Computed values

Compound & Space group & System & Theory & Cell volume per atom [Å3/atom] & experiment \\
\hline
ordered MgTe0.75S0.25 & Cm & - & DFT (r2SCAN) & 30.7 & - \\
F6 Mg1 Mo1 & R-3 & - & DFT (PBEsol) & 15.1 & - \\
zinc-blende indium phosphide & - & +1% biaxial strain in the (110) plane & GFN1-xTB (tight binding) & 27.0 & unstrained InP (F-43m): volume 25.27 Å³/atom (diffraction) \\
Al2 As1 In3 Sb4 & R3m & at 0.5 GPa & DFT (r2SCAN) & 31.1 & - \\
Al1 Ga1 In2 Se4 & I-42m & - & PET-MAD-S 1.6 (machine-learned potential) & 26.2 & - \\
Ru1 Sc1 Zn1 Zr1 & F-43m & - & revTPSS & 17.2 & - \\
Mo1 Ru7 & Fmm2 & - & DFT (PBEsol) & 13.5 & - \\
Nb5 Re1 & P4/mmm & - & DFT (r2SCAN) & 17.4 & - \\
As1 Ga2 In2 Sb3 & Pm & - & HISS & 29.6 & - \\
layered lithium niobite & - & -2% uniaxial strain along [11-20] & MS0 & 9.3 & unstrained LiNbO2 (P63/mmc): volume 9.66 Å³/atom (diffraction) \\
Ga1 In1 Li2 O4 & I-4 & at 6 GPa & hybrid DFT (HSE06) & 11.1 & - \\
Rh4 Ta3 V1 & I4/mmm & - & MS1 & 15.0 & - \\